crystal	symmetry	theory	remark	result	measured
TiSiC2	P-4m2, tetragonal	MACE-MPA-0 (machine-learned potential)	-	C44 61.03 GPa; Poisson's ratio (Voigt–Reuss–Hill average) 0.373; longitudinal wave speed c_L in a polycrystal 7.798 km/s; S-wave velocity of the polycrystalline material 3.510 km/s; θ_D^el 521.2 K	-
In4GaAlN6	P3m1	GFN1-xTB (tight binding)	-	C44 26.30 GPa	-
NaCuSc2Te4	P4/mmm, tetragonal	PET-OMAD-S (machine-learned potential)	-	C44 15.71 GPa; Poisson's ratio (Voigt–Reuss–Hill average) 0.296; longitudinal wave speed c_L in a polycrystal 3.974 km/s; S-wave velocity of the polycrystalline material 2.139 km/s; θ_D^el 244.2 K	-
K4PbP2	R-3m	PET-OMat-S (machine-learned potential)	-	C44 7.65 GPa; Poisson's ratio (Voigt–Reuss–Hill average) 0.251; longitudinal wave speed c_L in a polycrystal 3.102 km/s; S-wave velocity of the polycrystalline material 1.789 km/s; θ_D^el 174.1 K	-
Cu	Fm-3m	revTPSS	-	C44 106.9 GPa; Poisson's ratio (Voigt–Reuss–Hill average) 0.333; longitudinal wave speed c_L in a polycrystal 5.325 km/s; S-wave velocity of the polycrystalline material 2.665 km/s; θ_D^el 397.8 K	C44 75.4 GPa (single crystal, 298 K, adiabatic), Poisson's ratio 0.36 (>99.95% purity), longitudinal speed of sound 5010 m/s (298 K, rolled), transverse speed of sound 2.33 km/s (annealed), Debye temperature 310 K (fcc, approximate, temperature dependent)
LaYAl2O6	P4/mmm	MACE-MPA-0 (machine-learned potential)	-	C44 135.9 GPa; Poisson's ratio (Voigt–Reuss–Hill average) 0.238; longitudinal wave speed c_L in a polycrystal 7.816 km/s; S-wave velocity of the polycrystalline material 4.583 km/s; θ_D^el 686.8 K	-
CuI2	P4/mmm, tetragonal	GFN1-xTB (tight binding)	-	C44 -1.45 GPa	-
ZrNi6Ge3Si3	P-6m2, hexagonal	PET-OMat-S (machine-learned potential)	-	C44 69.92 GPa; Poisson's ratio (Voigt–Reuss–Hill average) 0.303; longitudinal wave speed c_L in a polycrystal 5.792 km/s; S-wave velocity of the polycrystalline material 3.076 km/s; θ_D^el 435.3 K	-
W2Co3Ag	R-3m, rhombohedral	EAM (force field)	-	C44 69.77 GPa; Poisson's ratio (Voigt–Reuss–Hill average) 0.341; longitudinal wave speed c_L in a polycrystal 5.041 km/s; S-wave velocity of the polycrystalline material 2.476 km/s; θ_D^el 343.7 K	-
Hf5CN4	I4/m	MACE-MPA-0 (machine-learned potential)	-	C44 147.9 GPa; Poisson's ratio (Voigt–Reuss–Hill average) 0.265; longitudinal wave speed c_L in a polycrystal 6.130 km/s; S-wave velocity of the polycrystalline material 3.468 km/s; θ_D^el 505.0 K	-
rock-salt ZrC	Fm-3m	DFT (PBE)	-	C44 153.8 GPa	C44 159.3 GPa (cubic, single crystal, 298 K)
MgY2S4	P-6m2	PET-OMat-S (machine-learned potential)	-	C44 6.09 GPa; Poisson's ratio (Voigt–Reuss–Hill average) 0.421; longitudinal wave speed c_L in a polycrystal 4.790 km/s; S-wave velocity of the polycrystalline material 1.772 km/s; θ_D^el 196.5 K	-
V3Mn3Sn2	P-6m2, hexagonal	PET-OMat-S (machine-learned potential)	-	C44 54.03 GPa	-
wurtzite InAs	-	PBE+D3(BJ)	doubtful	C44 19.67 GPa; Poisson's ratio (Voigt–Reuss–Hill average) 0.311; empirical-model Hv 3.501 GPa; longitudinal wave speed c_L in a polycrystal 3.934 km/s; S-wave velocity of the polycrystalline material 2.059 km/s; θ_D^el 223.7 K	InAs (F-43m): Poisson's ratio 0.282 (isotropic average of measured elastic constants), longitudinal speed of sound 4.28 km/s, transverse speed of sound 2.35 km/s; InAs (sphalerite, F-43m): Vickers hardness 3.3 GPa, Debye temperature 249 K (0 K)
Li6MgCl8	Fm-3m, cubic	DFT (LDA)	-	C44 24.32 GPa; Poisson's ratio (Voigt–Reuss–Hill average) 0.234; longitudinal wave speed c_L in a polycrystal 5.405 km/s; S-wave velocity of the polycrystalline material 3.187 km/s; θ_D^el 412.1 K	-
NbZr2CN2	I4mm, tetragonal	MACE-MPA-0 (machine-learned potential)	-	C44 99.56 GPa; Poisson's ratio (Voigt–Reuss–Hill average) 0.282; longitudinal wave speed c_L in a polycrystal 7.832 km/s; S-wave velocity of the polycrystalline material 4.316 km/s; θ_D^el 624.3 K	-